First-principles data

1. ScSbTe₃ [Fddd], temperature: 600, bands: hse06, carriers: holes, doping: 19: AMSET without the carriers' screening of phonons (r2SCAN's bands fitted to HSE06's, with spin-orbit coupling) mobility of holes at 600 K by AMSET 78 cm²/(V s), mobility of holes at 600 K by AMSET along the second-best axis 70 cm²/(V s), share of polar phonons in the pure crystal's scattering of holes at 600 K 98 %, rate at which polar phonons scatter holes in the pure crystal at 600 K 96.3 per ps, mobility with 10¹⁹ holes per cm³ at 600 K by AMSET 73 cm²/(V s), conductivity with 10¹⁹ holes per cm³ at 600 K by AMSET 117 S/cm
2. Li₄CaSn₂Ge₂Te₇ [C2/m]: r2SCANh volume 28 Å³/atom
3. Sr₁₆Al₈Ta₃Nb₅O₄₈ [P4/mmm]: r2SCAN with the gap of HSE06, with independent particles film's extinction coefficient k at 193 nm 1.13, film's refractive index n at 193 nm 2.29
4. Li6BeO4 [P42/nmc]: r2SCAN meta-GGA share of the positive part of the expansion at 300 K that modes with a negative Grüneisen parameter cancel, by r2SCAN 0.00 %, mean linear thermal expansion at 300 K in the full quasi-harmonic approximation by r2SCAN 16.9 10⁻⁶/K, mismatch between 17 × 10⁻⁶/K and the mean linear thermal expansion at 300 K by r2SCAN 1.0 10⁻⁶/K
5. GeS [Cmcm]: r2SCAN+D4 with independent particles and HSE06's gap, at long wavelengths long-wave birefringence by independent particles 1.692, long-wave refractive index by independent particles 3.26; vs experiment: GeS (Pnma): refractive index 3.267 (at 589 nm)
6. CsHgInSe3 [C2/c]: r2SCAN+rVV10 volume 33 Å³/atom
7. SrZnSbAs [I4/mmm]: r2SCAN+rVV10 density 5.84 g/cm³, energy above competing phases 33 meV/atom, cohesive energy 3.15 eV/atom, states at Fermi level 0.10 per eV per atom
8. Hf₂Ni(310) slab [I4/mcm], non-spin-polarized: r2SCAN meta-GGA work function 3.8 eV
9. corundum-type Mg₄Nb₂O₉: r2SCAN meta-GGA energy of formation -3.0 eV/atom; vs experiment: formation enthalpy -4424 kJ/mol (powder, DSC heat of reaction of MgO with Nb2O5)
10. BaCaLa₂O₂F₆ [P4mm]: DFT (PBEsol) mean linear thermal expansion at 300 K in the full quasi-harmonic approximation by PBEsol 20.6 10⁻⁶/K, share of the positive part of the expansion at 300 K that modes with a negative Grüneisen parameter cancel, by PBEsol 0.00 %, lowest thermal expansion in any direction at 300 K by PBEsol 16.4 10⁻⁶/K, highest thermal expansion in any direction at 300 K by PBEsol 19.1 10⁻⁶/K
11. SbAs (antimony arsenide) [P6₃mc]: r2SCAN meta-GGA energy of formation 0.0 eV/atom
12. BiCuS [P1]: r2SCAN meta-GGA shear modulus 12 GPa, Young's modulus 32 GPa